{"compound": "CaZnOS", "space_group": "P63mc", "method": "HSE06", "calculated smallest direct gap [eV]": 4.056, "measured": "band gap = 4.27 eV (powder, diffuse reflectance)"}